When MgZnO2 (alloy, P63mc) is measured, the band gap is 4.5 eV (film).
Task: estimate the G0W0@r2SCAN result for MgZnO$_{2}$ [#123] (start: r²SCAN).
Answer: lowest direct r2SCAN+G0W0 bandgap 5.49 eV and lowest direct bandgap relative to the fundamental bandgap (one-shot GW from r2SCAN) 1.30 eV

Task: estimate the r2SCAN+rVV10 result for MgBe$_{12}$C$_{5}$N$_{2}$ [#166].
Answer: E$_{f}$ -0.53 eV atom⁻¹

Q: What does HSE06+D3 give for AuGaO$_{2}$ [#166]?
A: The total magnetic moment per atom is 0.00 μ_B/atom.

Q: What does r²SCAN give for W$_{4}$CoIr$_{3}$ [#25]?
A: The shear elastic modulus is 165 GPa and the E-modulus is 422 GPa.